DFT results

compound & method & remark & mean atomic volume [Å³/atom] & observed \\
\hline
elemental silicon-XII & MACE-MPA-0 (machine-learned potential) & doubtful & 18 & Si (Fd-3m): volume = 20.02 Å³/atom (diffraction) \\